DFT results

- BaSrTi2O6 (BST50) [P4mm, #99]: SevenNet-0 (machine-learned potential) volume 13 Å³ per atom
- LaScCo2GeSi [Imm2]: MACE-MPA-0 (machine-learned potential) (remark: doubtful: it relaxed to a cell whose proportions differ from the given one's by over 8%) volume 18 Å³ per atom
- Rb3BiS4 [I-43m, #217]: revTPSS volume 34 Å³ per atom
- HfZrO3 [C2/m]: r²SCAN volume 13 Å³ per atom
- SrPbSe2 [P4/mmm, #123]: HSE volume 30 Å³ per atom
- K4LiAg3Se4 [I-42m]: GGA-PBEsol volume 25 Å³ per atom
- Y2Al3Si2 [C2/m]: PET-MAD-S 1.6 (machine-learned potential) volume 19 Å³ per atom [experiment: volume = 19.11 Å³/atom (293 K, diffraction)]
- Fe3CoN4 [P-43m, #215]: PET-OMat-S (machine-learned potential) volume 9 Å³ per atom
- Sr4CdCuP2As2 [Cm, #8]: r²SCAN volume 27 Å³ per atom
- Co8Ni2Pt [C2/m, #12]: r²SCAN volume 11 Å³ per atom
- Li2BaSiSSe3 [Cm, #8]: r²SCAN volume 25 Å³ per atom
- SrZnGe [P-6m2]: r²SCAN volume 25 Å³ per atom
- SrCuBi [Cmcm, #63]: r²SCAN volume 28 Å³ per atom
- SrAg2GeS4 [I222, #23]: HSE volume 23 Å³ per atom
- La2Rh2Au [P2/m, #10]: HSE volume 23 Å³ per atom
- HfGe3O8 [P2, #3]: GGA-PBEsol volume 10 Å³ per atom
- V4N [Pm-3m]: HSE volume 12 Å³ per atom
- Zr2TiPd5 [I4/mmm, #139]: GGA-PBEsol volume 16 Å³ per atom
- rock-salt lanthanum nitride [Fm-3m, #225]: r²SCAN volume 19 Å³ per atom [experiment: volume = 18.30 Å³/atom (diffraction)]
- Ca2Hf3O8 [C2/m, #12]: GGA-PBEsol volume 14 Å³ per atom
- Ba3La3AsP2Se3 [Cm, #8]: HSE volume 32 Å³ per atom
- NaLi2Ca6N3Te3 [C2/m, #12]: HSE volume 21 Å³ per atom
- CaPtSi [P213, #198]: BEEF-vdW volume 22 Å³ per atom
- CuPtF6 [R-3, #148]: r²SCAN volume 12 Å³ per atom [experiment: CuPtF6 (P-1): volume = 12.28 Å³/atom (diffraction)]
- Al2TeSe4 [I4/m, #87]: GGA-PBEsol volume 25 Å³ per atom
- RuRh3 [P4/mmm, #123]: r²SCAN volume 14 Å³ per atom
- Be3ZnSeTe3 [Pmm2, #25]: r²SCAN volume 23 Å³ per atom
- α-manganese dioxide: GGA-PBEsol (remark: not the ground state) volume 11 Å³ per atom [experiment: volume = 11.43 Å³/atom (diffraction)]
- Pd3AgCu2Au2In4 [P3m1]: SevenNet-0 (machine-learned potential) volume 18 Å³ per atom
- K2InGaS4 [Pc]: r²SCAN volume 27 Å³ per atom
- Hf5TiMo2C4N4 [C2]: r²SCAN volume 11 Å³ per atom
- MgAg2TiSe4 [I-4, #82]: MACE-MPA-0 (machine-learned potential) volume 27 Å³ per atom